Simulation summary

[DFT-PBE] TiMnFe4 in No. 187 (remark: doubtful): net magnetic moment = 1.55 μB per atom
[DFT (r2SCAN)] Sn2S3Se in Imm2, -1.2% uniaxial strain along [100]: longest distance from Sn to its first shell of neighbours = 2.700 Å, mean transverse strain = 0.268 %
[DFT-PBEsol] Pd5Ge2Si3 in No. 12, P = 6 GPa: volume = 14.8 Å³ per atom
[PBE+U] Na2Li3VO5 in No. 15: lattice constant a = 5.763 Å, lattice constant b = 9.774 Å, lattice constant c = 9.179 Å, β of the conventional cell = 102.2 °
[DFT-PBE] AlGa3O6 in No. 146, ε_biax = -1% in the (0001) plane: mean electron effective mass = 0.27 electron masses
[DFT-PBEsol] ZrTiN2 in No. 166, ε_biax = +2% in the (0001) plane: volume = 10.8 Å³ per atom
[DFT-PBEsol] MgMnO3 in No. 140: calculated smallest direct gap = 0.387 eV
[DFT (r2SCAN)] Nb2AsP in P1: volume = 16.7 Å³ per atom
[hybrid DFT (HSE06)] GeSi3O8 in No. 12, +1% strain applied along the [001] axis: calculated smallest direct gap = 5.784 eV
[DFT-PBEsol] LiAgCl2 in No. 123: volume = 17.7 Å³ per atom
[DFT-PBE] PdTe2 in P-3m1: density of states within about 0.2 eV of the Fermi level = 0.497 states/eV per atom
[HSEsol] Sn2TeSSe2, atomically thin sheet: calculated band gap = 0.00 eV
[HSE06@PBE] PbCdSSe in No. 160, P = 1 GPa: calculated smallest direct gap = 1.376 eV
[DFT-PBEsol] Ga2AlAs3 in No. 44, +0.8% strain applied along the [010] axis: energy relative to the unstrained cell = 0.486 meV/atom, uniaxial stress, positive in tension = 0.864 GPa
[DFT-PBE] GeSi9 in No. 119: calculated band gap = 0.52 eV
[GW (G0W0@LDA)] zinc-blende CdTe in F-43m: calculated band gap = 1.18 eV [expt.: band gap 1.45 eV (cubic)]
[BLYP] IrV3O8 in No. 12: density of states within about 0.4 eV of the Fermi level = 0.481 states/eV per atom, spin polarisation near the Fermi level = 60.29 %, largest spin moment on one atom = 0.744 μB
[DFT-PBE] Ga3AlSb2As2 in Cm: formation energy = -0.25 eV per atom
[DFT-PBE] Sn3STe2 in No. 164: density = 5.928 g/cm³, mean distance to the nearest neighbour = 3.076 Å, lattice constant a = 4.404 Å, lattice constant c = 10.73 Å, mean distance from the Sn site to its 6 nearest neighbours = 3.112 Å
[DFT (r2SCAN)] Ti4S5TeSe2 in Cm: volume = 21.6 Å³ per atom
[MS2] indium monosulfide (InS), atomically thin sheet: ionization potential = 6.59 eV
[DFT-PBEsol] HfO2 in P42/nmc (remark: doubtful): static dielectric constant = 61.4 [expt.: HfO2 (phase not stated): static permittivity 24]
[MACE-MPA-0 (machine-learned potential)] LiZn in Cmmm: volume = 15.2 Å³ per atom [expt.: LiZn (Fd-3m): volume 15.14 Å³/atom (diffraction)]
[DFT (LDA)] RuNiGaAl in No. 99, ε_biax = -1% in the (001) plane: volume = 12.2 Å³ per atom
[DFT-PBE] FeRuCo3Ni3 in No. 115, +2% strain applied along the [100] axis: volume = 11.5 Å³ per atom
[EAM (force field)] WFe in No. 65, ε_biax = -1.2% in the (001) plane: volume = 13.6 Å³ per atom
[DFT-PBE] CdNiSe2 in No. 160: net magnetic moment = 0.25 μB per atom
[LAK] PbSi3C2Ge2 in No. 8 (remark: doubtful: it includes the strain energy of another functional's geometry): formation energy = 0.40 eV per atom
[LAK] InGa7Sb8 in P3m1: hole mass (harmonic mean over directions) = 0.152 m_e
[DFT-PBEsol] KAgTa2O6 in No. 155: formation energy = -2.39 eV per atom
[DFT-PBEsol] CuAu-type PtNi, P = 4 GPa: volume = 12.5 Å³ per atom
[DFT-PBE] Na2Bi2Te3Se in No. 44: density = 6.023 g/cm³, mean distance to the nearest neighbour = 3.073 Å, lattice constant a = 6.221 Å, lattice constant b = 6.290 Å, lattice constant c = 13.04 Å, mean distance from the Te site to its 6 nearest neighbours = 3.204 Å